Computed values

At the LDA level, wurtzite BN (+3% uniaxial strain along [0001]) shows a cell volume per atom of 5.9 Å³/atom. When unstrained BN (F-43m) is measured, the volume is 5.91 Å³/atom (diffraction).